First-principles data

## LiS2Sb (C2/c)
TPSS results
remark: doubtful: it includes the strain energy of another functional's geometry
formation energy from the elements: -0.72 eV per atom

## niobium disulphide (NbS2), neutral V_Nb defect in a sheet, S-rich limit, 36-atom supercell
LDA results
remark: doubtful: it includes the strain energy of another functional's geometry
ΔE_f: 3.15 eV

## titania (TiO2) (Imma), N_O defect (site 1 of 2), +3% equibiaxial strain parallel to (100), N doping level 5%
LDA results
calculated largest E_g near the Fermi energy: 1.080 eV
calculated HOMO-LUMO energy gap ΔE_HL: 0.353 eV
expt.: undoped TiO2 (anatase, I41/amd): band gap = 3.2 eV

## actinium dihydride (AcH2) (Fm-3m), neutral V_H defect, 48-site supercell
r²SCAN results
mean radial shift ⟨Δr⟩ of the defect's first neighbours (negative if inward): 0.033 Å
largest atomic shift in the host crystal: 0.033 Å

## KRbLa2Sn4O12 (I4/mmm)
PBE results
formation energy from the elements: -2.10 eV per atom

## Ni12AlGeSi2 (I4/mmm)
PBE results
calculated density: 8.054 g cm⁻³
average nearest-neighbour interatomic distance: 2.469 Å
unit-cell parameter a: 5.006 Å
unit-cell parameter c: 14.15 Å
mean separation ⟨d⟩ between germanium and its 12 closest neighbors: 2.528 Å
mean separation ⟨d⟩ between aluminum and its 12 closest neighbors: 2.525 Å

## BrClNa2 (P4/mmm), (110) slab, 8.7 Å thick
PBE0@PBE results
conduction band minimum below the vacuum level: 1.26 eV

## CdCs2F4 (I4/mmm), (001) slab, 7.4 Å thick
HSE06 results
conduction band minimum below the vacuum level: 1.07 eV

## Hf3N6Ti2Zr (C2/m), (100) slab, 9.4 Å thick
r²SCAN results
electron work function: 2.91 eV

## BiTeI (P3m1), sheet, 2 layers
HSE06@PBE results
remark: doubtful
conduction band minimum below the vacuum level: 3.77 eV

## wurtzite aluminum nitride, P_N defect, 1 out of 18
PBEsol results
remark: doubtful: it includes the strain energy of another functional's geometry
substitution energy E_sub: 4.16 eV

## Cd3SSeTe (Imm2), (010) slab, 11.1 Å thick
Stillinger-Weber (force field) results
surface energy per unit area: 0.72 J m-2

## GaInO3 (R32)
MACE-MPA-0 (machine-learned potential) results
mean atomic volume: 11.6 Å^3/atom
expt.: GaInO3 (P63/mmc): volume = 11.42 Å³/atom (diffraction)

## FeO6Pb2Ta (Fm-3m), Mg_Fe defect, 1 out of 4
PBEsol results
remark: doubtful
substitution energy E_sub: -2.62 eV

## YNbO4 (P2/c)
SevenNet-0 (machine-learned potential) results
arithmetic mean of the Voigt and Reuss shear moduli: 56.34 GPa
Hill-averaged Young's modulus: 148.2 GPa
isotropic Poisson ratio (VRH): 0.316

## GaInSSe (R3m), 2D slab, 2L
rev-vdW-DF2 results
cleavage energy: 0.26 J m-2